Simulation summary

Crystal & Space group & System & Theory & Remark & Result & lab value \\
\hline
TaSnS$_{2}$Te$_{2}$ & Imm2 & - & SevenNet-l3i5 (machine-learned potential) & doubtful: it relaxed to a cell whose proportions differ from the given one's by over 8% & average volume per atom 34 Å³/atom & - \\
InAlPSb & Pmm2 & +3% shear strain between [010] and [100] & MACE-MPA-0 (machine-learned potential) & - & lowest zone-centre optic mode frequency (negative when imaginary) 66.19 cm⁻¹ & - \\
SrYGaO$_{4}$ & I4mm & under 12 GPa pressure & DFT (PBE) & - & lattice constant a 3.735 Å; c 12.04 Å; density ρ 6.134 g/cm3; ⟨d$_{NN}$⟩ 2.036 Å; minimum first-shell distance around O 1.878 Å; maximum first-shell O–neighbour separation r$_{max}$ 2.281 Å & - \\
Pb2CGe & Pmn21 & - & DFT (r2SCAN) & - & ΔH$_{f}$ 0.9 eV per atom & - \\
FeSi-type RuSi & P213 & - & DFT (PBE) & without LO-TO splitting & highest phonon wavenumber at q = 0 (without LO–TO splitting) 435 cm⁻¹ & - \\
CrNbTe$_{4}$ & - & two-dimensional structure & DFT (PBEsol) & - & total magnetic moment per atom 0.4 μB per atom & - \\
GaB$_{2}$As$_{3}$ & Imm2 & +0.5% (001) biaxial strain & PW91 & - & hole effective mass (harmonic mean over directions) 0.199 m₀ & - \\
AlB$_{2}$As$_{3}$ & P$\bar{3}$m1 & - & HSEsol & - & calculated energy gap 0.0 eV & - \\
Li3MnF7 & R3m & - & PBE+U & - & average volume per atom 13 Å³/atom & - \\
VWO$_{5}$ & I4mm & - & DFT-LDA & - & density of states within about 0.2 eV of the Fermi energy 0.296 states/eV per atom & - \\
Bi-IV & Cmce & - & DFT (PBE) & - & density of states within about 0.2 eV of the Fermi energy 0.557 states/eV per atom & - \\
SnSSe & - & sheet, +0.8% biaxial strain in its plane & PET-MAD-S 1.6 (machine-learned potential) & - & lowest zone-centre optic mode frequency (negative when imaginary) 132.7 cm⁻¹ & - \\
Pb$_{3}$SSe$_{2}$ & P$\bar{3}$m1 & - & DFT-LDA & - & calculated energy gap 0.0 eV & - \\
Hf$_{2}$Au$_{3}$Ga$_{3}$ & Amm2 & - & DFT (PBEsol) & - & density of states within about 0.2 eV of the Fermi energy 0.508 states/eV per atom & - \\
MnCo$_{3}$ & P2/m & - & WC & - & total magnetic moment per atom 2.1 μB per atom & Co0.75Mn0.25 (alloy, Fm-3m): saturation moment per atom 0.5 μB (magnetisation) \\
cubic perovskite CaVO$_{3}$ & - & under 3 GPa pressure & PBE+U & - & density of states within about 0.2 eV of the Fermi energy 0.265 states/eV per atom; spin polarisation in the vicinity of the Fermi level 100 % & - \\
lithium carbonate & C2/m & - & HSE06@PBE & - & calculated energy gap 6.6 eV & Li2CO3 (C2/c): optical gap 7.5 eV (roughly, between 7.1 and 7.6 eV by the onset's assumed shape, at 295 K, by reflection electron energy loss spectroscopy) \\
bcc iron & Im$\bar{3}$m & - & DFT (PBE) & - & lattice constant a 2.839 Å; density ρ 8.103 g/cm3; ⟨d$_{NN}$⟩ 2.459 Å & a = 2.87 Å (α), density 7.874 g/cm³ (alpha) \\
TiWC$_{2}$ & R$\bar{3}$m & using the ZrWC$_{2}$ cell parameters & MACE-MPA-0 (machine-learned potential) & - & lowest zone-centre optic mode frequency (negative when imaginary) -95.08 cm⁻¹ & - \\
SnSi5Ge6 & Pm & - & hybrid DFT (HSE06) & - & calculated E$_{g}$^dir 0.967 eV & - \\
Mo$_{2}$S$_{2}$SeTe & P3m1 & +2.4% (0001) biaxial strain & PBE+D3(BJ) & - & strain-induced change in total energy 14.77 meV/atom; avg. in-plane stress (+ = tension) 4.913 GPa & - \\
ZrMo$_{5}$N$_{6}$ & C2/m & +1.6% (001) biaxial strain & PET-OMAD-S (machine-learned potential) & - & average volume per atom 10 Å³/atom & - \\
NaLaZr2O6 & Amm2 & - & DFT (PBEsol) & - & ΔH$_{f}$ -3.2 eV per atom & - \\
rhenium trioxide & P6$_{3}$22 & - & DFT-LDA & - & density of states within about 0.4 eV of the Fermi energy 0.267 states/eV per atom; E − E(Pm$\bar{3}$m) 61.49 meV/atom & - \\
Bi2ScAlO6 & P4/mmm & at 4 GPa & DFT (r2SCAN) & - & calculated energy gap 1.4 eV & - \\
Li2BiNbO6 & Amm2 & - & DFT (PBEsol) & - & calculated energy gap 0.4 eV & - \\
ordered Sn$_{0.375}$Ge$_{0.625}$ & P$\bar{4}$3m & - & SCAN & doubtful: it includes the strain energy of another functional's geometry & ΔH$_{f}$ 0.1 eV per atom & - \\
ordered PbS$_{0.5}$Se$_{0.5}$ & C2/m & - & DFT (PBEsol) & - & density ρ 8.103 g/cm3; ⟨d$_{NN}$⟩ 2.977 Å; lattice constant a 14.06 Å; lattice parameter b 4.238 Å; c 7.338 Å; conventional unit cell angle β 100.0 deg & - \\
ordered Ta$_{0.25}$Nb$_{0.75}$Co$_{2}$ & R3m & +2% (0001) biaxial strain & DFT (PBE) & - & lattice constant a 4.847 Å; c 22.96 Å; density ρ 9.929 g/cm3; ⟨d$_{NN}$⟩ 2.496 Å; minimum first-shell distance around Ta 2.772 Å; maximum first-shell Ta–neighbour separation r$_{max}$ 2.972 Å & - \\
ordered Ge$_{0.1}$Si$_{0.9}$ & R3m & - & GFN1-xTB (tight binding) & - & electron band mass 0.33 m₀ & - \\
CoPt4Ni3 & P4mm & - & DFT (PBE) & - & total magnetic moment per atom 0.7 μB per atom & - \\
YSc$_{2}$Ga$_{2}$N$_{5}$ & I4mm & - & PET-MAD-S 1.6 (machine-learned potential) & - & average volume per atom 12 Å³/atom & - \\